First-principles data

HSE06 hybrid DFT run on EuAg [Pnma, No. 62] finished: volume = 31 Å³/atom; vs measured: volume 29.95 Å³/atom (diffraction)
PBEsol+SOC run on fct CoPt finished: density of states within about 0.2 eV of the Fermi level = 1.149 states/eV per atom, largest spin moment on one atom = 1.792 μB, largest orbital moment on one atom, in size = 0.088 μB; vs measured: ordered moment 1.7 μB (for Co, on a powder)